Computed values

## Ge7C (P-43m), neutral carbon self-interstitial, 32-atom supercell
RPBE results
near-Fermi-level density of states (DOS, window half-width ≈ 0.4 eV): 0.208 states/eV per atom

## LaY (P3m1)
DFT (PBE) results
near-Fermi-level density of states (DOS, window half-width ≈ 0.4 eV): 1.572 states/eV per atom

## elemental silver
DFT (PBEsol) results
near-Fermi-level density of states (DOS, window half-width ≈ 0.4 eV): 0.277 states/eV per atom
Voigt–Reuss–Hill shear modulus: 35.59 GPa
Young's modulus (Voigt–Reuss–Hill average): 97.10 GPa
elastic constant C11: 144.6 GPa
elastic constant C12: 106.6 GPa
elastic constant C44: 54.09 GPa
experiment: shear modulus = 30 GPa (fcc), Young's modulus = 79 GPa (polycrystal, 291 K, worked, static or longitudinal vibrations), C11 = 122.2 GPa, C12 = 89.4 GPa (single crystal), C44 = 45.5 GPa (fcc, single crystal)

## Co3RhAg2Cu2 (P1)
DFT-LDA results
near-Fermi-level density of states (DOS, window half-width ≈ 0.4 eV): 1.036 states/eV per atom
spin polarisation of the electronic states near the Fermi level: -51.67 %
maximum site-projected spin moment: 1.586 Bohr magnetons

## Co3Ag3Sb2 (P4mm)
optB88-vdW results
near-Fermi-level density of states (DOS, window half-width ≈ 0.4 eV): 0.906 states/eV per atom
spin polarisation of the electronic states near the Fermi level: -39.96 %
maximum site-projected spin moment: 1.460 Bohr magnetons

## SnReS4 (P-6m2), neutral Sn vacancy, 24-atom cell
PBE+D3(BJ) results
near-Fermi-level density of states (DOS, window half-width ≈ 0.4 eV): 0.554 states/eV per atom

## Si2CGe (P3m1), neutral germanium vacancy defect (site 2 of 3), 36-atom supercell
DFT (PBEsol) results
near-Fermi-level density of states (DOS, window half-width ≈ 0.4 eV): 0.213 states/eV per atom

## HfScGaAl (Imma)
DFT (PBEsol) results
near-Fermi-level density of states (DOS, window half-width ≈ 0.4 eV): 0.799 states/eV per atom

## In2Al2AsSb3 (R3m)
DFT (r2SCAN) results
near-Fermi-level density of states (DOS, window half-width ≈ 0.4 eV): 0.026 states/eV per atom

## Au5CuSn6 (C2/m), cadmium incorporated on the gold sublattice (site 1 of 3), 1 in every 15 substituted
PBE+D3 results
near-Fermi-level density of states (DOS, window half-width ≈ 0.4 eV): 0.385 states/eV per atom

## Y2PCl3 (P4/mmm), tellurium incorporated on the phosphorus sublattice, 1 in every 4 substituted
DFT (PBE) results
near-Fermi-level density of states (DOS, window half-width ≈ 0.4 eV): 0.116 states/eV per atom

## Ag12In2GaSn (I4/mmm)
DFT (PBE) results
near-Fermi-level density of states (DOS, window half-width ≈ 0.4 eV): 0.297 states/eV per atom